DFT results

| compound | symmetry | system | experimental value | method | remark | average volume per atom [A^3/atom] |
|---|---|---|---|---|---|---|
| C₁₀H₆S₂ | P1̄ | at 0.5 GPa | C10H6S2 (P-1) at ambient pressure: volume 11.80 Å³/atom (298 K, diffraction) | r2SCAN+D3(BJ)-ATM | - | 10.8 |
| Fe₄TiSi₃ | P4/mmm | -2% biaxial strain in the (001) plane | - | PBEsol | - | 10.4 |
| Tl₂PBi | I4̄2d | - | - | PET-OMAD-S (machine-learned potential) | - | 32.9 |
| HfSnPt₂S₈ | P2/m | +2% biaxial strain in the (001) plane | - | rVV10 | - | 21.5 |
| silver aluminum sulfide | P3m1 | +0.5% uniaxial strain along [11-20] | unstrained AgAlS2 (P3m1): volume 18.14 Å³/atom (diffraction) | HSE06 | - | 18.4 |
| rhombohedral perovskite potassium niobate | - | - | KNbO3 (P4mm): volume 12.98 Å³/atom (diffraction) | HSE06 | - | 13.0 |
| NbCo3Si4 | R3 | - | - | GFN1-xTB (tight binding) | - | 12.8 |
| Ti₁₅Cd₆Bi₂As | Fmmm | - | - | PBEsol | - | 17.5 |
| Cu2ScInO4 | R-3m | - | - | PBEsol | - | 13.1 |
| Mg₂In₂Se₃Te₂ | P3̄m1 | - | - | PET-OMat-S+D3(BJ) (machine-learned potential) | - | 27.7 |
| Cs2FeBrF6 | I4/mmm | spins ferromagnetic | - | PBEsol | doubtful: the cells may differ in a second way, such as a distortion that only some of them made, so their differences needn't come from the stated change | 19.8 |
| LiMnAu₂ | Fm3̄m | spins parallel | - | BEEF-vdW | - | 16.6 |
| Ga₂B₂N₃Sb | R3m | - | - | r2SCAN+rVV10 | - | 11.6 |
| RbZnAs | P6₃/mmc | - | - | r2SCAN | - | 28.3 |
| NbRu₃O₈ | C2/m | at 5 GPa | - | r2SCAN | - | 10.7 |
| TiSn₂S₆ | R3̄ | - | - | r2SCAN+D3(BJ) | - | 22.0 |
| CrPd2Ag | P4/mmm | at 8 GPa | - | OFR2 | - | 14.3 |
| In₄Ga₄SeSTe₆ | Pm | - | - | PET-MAD-S 1.6 (machine-learned potential) | - | 26.3 |
| ZrRh₄Ga₃ | R3̄m | +1% biaxial strain in the (0001) plane | - | r2SCAN | - | 14.7 |
| NaMg₂AlSe₄ | I4̄2m | - | - | PBEsol | - | 26.1 |
| SrMn₂N₃ | Cmcm | -2.25% biaxial strain in the (010) plane | - | PBEsol | - | 13.1 |
| Pd₃Cu₂ | R3̄m | - | - | EAM (force field) | - | 13.8 |
| Co₂Pt₂NiAl₅ | Amm2 | +1.2% uniaxial strain along [010] | - | PBEsol | - | 12.7 |
| MnAl2Ge | Cmcm | -3% biaxial strain in the (010) plane | - | PET-OMat-S (machine-learned potential) | - | 14.3 |